HSE06@PBE predicts that orthorhombic Cd3Mg5Te8 (P222) has a computed VBM–CBM gap of 2.5 eV. rev-vdW-DF2 predicts that rhombohedral TiNiCl6 (R3) (+3% biaxial strain parallel to (0001)) has a computed VBM–CBM gap of 1.2 eV. WC predicts that rock salt lead selenide (under uniaxial strain of -1% in the [111] direction) has a computed VBM–CBM gap of 0.0 eV. In the lab, unstrained PbSe (Fm-3m) shows a band gap of 0.28 eV (direct). PBE gives orthorhombic ScB2As3 (Cmc21) (P = 16 GPa) a computed VBM–CBM gap of 0.0 eV. HSE06@PBE predicts that orthorhombic cesium tetrabromozincate (Cs2ZnBr4) (Pnma) (under uniaxial strain of +1% in the [010] direction) has a computed VBM–CBM gap of 5.1 eV. PBE gives hexagonal octalithium silicate (Li8SiO6) (P63cm) a computed VBM–CBM gap of 4.7 eV. PBEsol gives MgCo6Ge6 (P6/mmm) (+1% biaxial strain in the (10-10) plane) a computed VBM–CBM gap of 0.0 eV. r²SCAN0 predicts that LiCr3O8 (Pnnm) (+2% uniaxial strain along [001], other dimensions held) (remark: not the ground state) has a computed VBM–CBM gap of 4.0 eV. GW (G0W0 from PBE) predicts that monoclinic PtSnS4 (P2/m) has a computed VBM–CBM gap of 1.4 eV. HSE06@PBE gives rhombohedral GaIn2AlO6 (R3) a computed VBM–CBM gap of 3.8 eV. optB88-vdW gives Sn6S5Se (Amm2) (at 0.5 GPa) a computed VBM–CBM gap of 0.4 eV. PW91 gives monoclinic Nb3TaS8 (P2/m) a computed VBM–CBM gap of 0.0 eV. PBEsol predicts that orthorhombic AlGa3N4 (Pmm2) has a computed VBM–CBM gap of 2.2 eV. Experiment gives AlGa3N4 (alloy, P63mc) a band gap of 3.95 eV (film, 106 nm, 300 K, spectroscopic ellipsometry). HSE06@PBE gives tetragonal HgCd2Te3 (I-4m2) (-0.8% biaxial strain parallel to (001)) (remark: doubtful: the k-mesh, or the interpolation on it, may be too coarse) a computed VBM–CBM gap of 0.9 eV. HSE06@PBE gives rhombohedral Li4PCl (R-3m) a computed VBM–CBM gap of 1.5 eV. rVV10 gives monoclinic InBN2 (Cm) a computed VBM–CBM gap of 0.0 eV. GW (G0W0 from PBE) gives Ruddlesden–Popper Ta2SrLi2O7 (I4/mmm) (under uniaxial strain of +3% in the [001] direction) a computed VBM–CBM gap of 3.7 eV. Experiment gives unstrained Ta2SrLi2O7 (I4/mmm) a band gap of 3.9 eV (powder, diffuse reflectance). HSE06 predicts that YScCl6 (R3) has a computed VBM–CBM gap of 5.5 eV. SCAN gives willemite-II Si3N4 (I-43d) (-1.5% biaxial strain in the (111) plane, other dimensions held) a computed VBM–CBM gap of 4.8 eV. Experiment gives unstrained Si3N4 (amorphous) a band gap of 5.0 eV (stoichiometric). PBE predicts that tetragonal Pd2GeSi2 (I4/mmm) has a computed VBM–CBM gap of 0.0 eV. WC gives tetragonal VTeF2 (P4/mmm) (fixed TaTeF2 cell) a computed VBM–CBM gap of 0.0 eV. RPBE gives fcc germanium a computed VBM–CBM gap of 0.0 eV. HSE06 gives monoclinic RuTaS4 (P21/c) (P = 5 GPa) a computed VBM–CBM gap of 0.0 eV. HSE06 predicts that tetragonal TiZrMg2O6 (P4/mmm) (pressure: 5 GPa, input structure: P4/mmm) has a computed VBM–CBM gap of 2.5 eV.